Simulation summary

Task: estimate the MACE-MPA-0 (machine-learned potential) result for MnCoNi6 (Pmm2).
Answer: cell volume per atom 11.2 Å3/atom

Task: estimate the r2SCAN meta-GGA result for 3R-LaCuO2 ((10-10) biaxial strain, ε = -1.6%).
Answer: cell volume per atom 17.8 Å3/atom
Experimentally, unstrained LaCuO2 (R-3m) has a volume of 18.10 Å³/atom (diffraction).

Task: estimate the GGA-PBEsol result for TaNb3Ni8 (P3m1) ((10-10) biaxial strain, ε = -0.5%).
Answer: cell volume per atom 12.4 Å3/atom

Q: What does rVV10 give for C4H8N2S2 (C2/c)?
A: The cell volume per atom is 9.4 Å3/atom.
Experimentally, it has a volume of 9.57 Å³/atom (273 K, diffraction).

Q: What does rigid-ion Morse (force field) give for Ba2ZnO3 (Immm) (-1% axial strain in the [100] direction)?
A: The cell volume per atom is 17.3 Å3/atom.
In experiments on unstrained Ba2ZnO3 (C2/c), the volume is 17.36 Å³/atom (diffraction).

Task: estimate the r2SCAN meta-GGA result for In3GaSbAs3 (R3m) (pressurized to 4 GPa).
Answer: cell volume per atom 26.9 Å3/atom

Task: estimate the HSE06+D3 result for Al2TeSe (P63mc).
Answer: cell volume per atom 28.5 Å3/atom

Task: estimate the DFT-LDA result for Ga3AlAsBi3 (Pmm2).
Answer: cell volume per atom 28.3 Å3/atom

Q: What does MACE-MPA-0 (machine-learned potential) give for W6PtAl (Pm-3)?
A: The cell volume per atom is 15.7 Å3/atom.

Task: estimate the SevenNet-l3i5 (machine-learned potential) result for PuNTe (P4/nmm) ((001) biaxial strain, ε = +1%).
Answer: cell volume per atom 19.0 Å3/atom

Task: estimate the GGA-PBEsol result for FePd3 (Pmmn) (FM configuration).
Answer: cell volume per atom 14.0 Å3/atom

Q: What does r2SCAN meta-GGA give for Ag2Au6InSb (C2)?
A: The cell volume per atom is 18.7 Å3/atom.

Q: What does r2SCAN meta-GGA give for K4Cd4As2BiSb (I4mm) ((110) biaxial strain, ε = -2.4%)?
A: The cell volume per atom is 29.2 Å3/atom.

Q: What does GGA-PBEsol give for LiFeO2 (I41/amd)?
A: The cell volume per atom is 8.1 Å3/atom.

Task: estimate the GGA-PBEsol result for Cs3RhF6 (C2/m) (-1% axial strain in the [010] direction).
Answer: cell volume per atom 20.9 Å3/atom

Task: estimate the DFT-LDA result for SnHg2ZnTe4 (R3m).
Answer: cell volume per atom 34.9 Å3/atom